Simulation summary

Formula & Symmetry & System & lab value & Theory & Result \\
\hline
L11 PtCu & R-3m & - & - & PBE & enthalpy of formation -0.16 eV per atom \\
Y$_2$Ac$_3$Te$_3$ & P6$_3$/mcm & - & - & r2SCAN+rVV10 & net magnetization 0.00 Bohr magnetons per atom \\
SnBiAsTe & R3m & - & - & rev-vdW-DF2 & net magnetization 0.00 Bohr magnetons per atom \\
K$_2$MgI$_4$ & P2$_1$ & - & - & r2SCAN+rVV10 & cell volume per atom 42.2 A^3/atom \\
CaAlF5 & P21/c & - & - & r²SCAN & net magnetization 0.00 Bohr magnetons per atom \\
Li$_3$BN$_2$ & I$\bar{4}$2d & - & - & r²SCAN & net magnetization 0.00 Bohr magnetons per atom \\
KCu$_3$Cd(CN)$_6$ & P312 & - & - & r²SCAN & density ρ 2.60 g cm⁻³; energy above the convex hull of competing phases 246 meV/atom; cohesive energy (E$_{coh}$) 5.03 eV per atom \\
CsLi2Bi & Fm-3m & - & - & r2SCAN+rVV10 & enthalpy of formation -0.41 eV per atom \\
Cs$_4$PtCN$_2$ & P4/mmm & treated as non-magnetic & - & r²SCAN & cell volume per atom 29.7 A^3/atom \\
RbCaAs & F$\bar{4}$3m & - & - & r2SCAN+rVV10 & cell volume per atom 31.0 A^3/atom \\
Rb$_2$KInCl$_6$ & Fm$\bar{3}$m & - & - & HSE06 & computed electronic band gap 5.22 eV \\
Li$_6$GaSi & Cm & - & - & r²SCAN & density ρ 1.89 g cm⁻³; energy above the convex hull of competing phases 17 meV/atom; cohesive energy (E$_{coh}$) 2.38 eV per atom; DOS at the Fermi level 0.14 per eV per atom \\
PbGa$_2$O$_4$ & Ama2 & - & - & PBE & computed E$_g$^dir 3.55 eV \\
Tl$_3$PaS$_4$ & I$\bar{4}$3m & - & - & HSE06 & computed electronic band gap 1.58 eV \\
KBC$_7$ & R$\bar{3}$m & - & - & r²SCAN & density ρ 1.87 g cm⁻³; cohesive energy (E$_{coh}$) 6.82 eV per atom \\
Ca$_2$Rh$_2$In & P4/mbm & - & - & r²SCAN & cell volume per atom 21.5 A^3/atom \\
ZnBe$_3$ReN$_5$ & Cc & - & - & DD-r2SCANH with spin-orbit coupling & DD-r2SCANH minimum direct gap minus fundamental gap 0.05 eV \\
CaWO$_4$ & I4$_1$/amd & - & CaWO4 (scheelite, I41/a): density = 6.12 g/cm³ (X-ray density) & r²SCAN & density ρ 5.30 g cm⁻³; cohesive energy (E$_{coh}$) 6.37 eV per atom \\
Cs$_2$SrMgBi$_2$ & Pmc2$_1$ & - & - & r2SCAN+rVV10 & compression modulus 21 GPa \\
MgTi$_4$Pd$_3$ & P4/mmm & - & - & r²SCAN & cell volume per atom 15.9 A^3/atom \\
ordered K$_{0.5}$Li$_{0.5}$BeAs & P$\bar{3}$m1 & - & - & r²SCAN & enthalpy of formation -0.55 eV per atom \\
AlSbTe & R3 & - & - & r2SCANh & enthalpy of formation -0.36 eV per atom \\
Na$_2$AgF$_4$ & P2$_1$/c & - & - & r²SCAN & F$_2$ release energy 3.59 eV per molecule; first-step weight loss due to F$_2$ release 8.3 % \\
PdO$_2$ & Pnnm & - & - & r²SCAN & shear modulus 93 GPa; Young's modulus E 243 GPa \\
Ti2OF5 & I4/mmm & - & - & r²SCAN & enthalpy of formation -3.61 eV per atom \\
CoPt$_2$Zn & P4/mmm & - & - & r²SCAN & computed electronic band gap 0.00 eV \\
Hf7O8N4 & P1 & compare: mixture & - & PBEsol against the same mixture & ΔE vs. competing-phase mixture (PBEsol) 30 meV/atom \\
KRe$_3$O$_2$N$_4$ & Cm & - & - & HSE06 & computed electronic band gap 1.84 eV \\
Cs$_3$W$_2$Cl$_9$ & P$\bar{3}$m1 & - & - & r2SCAN+U+rVV10 & largest atomic magnetic moment 1.83 Bohr magnetons; μ_0M_s 0.00 T; energy advantage of parallel spin alignment over the best alternative arrangement -45 meV per magnetic atom \\
HgAuI$_3$ & I$\bar{4}$2d & treated as non-magnetic & - & r2SCAN+rVV10 & enthalpy of formation -0.18 eV per atom \\
AuBe & Pm$\bar{3}$m & - & AuBe (P213): band gap = 0 eV (a metal, no gap) & PBE & computed electronic band gap 0.00 eV \\
U4ZrN5 & I4/m & - & - & r²SCAN & cell volume per atom 14.1 A^3/atom \\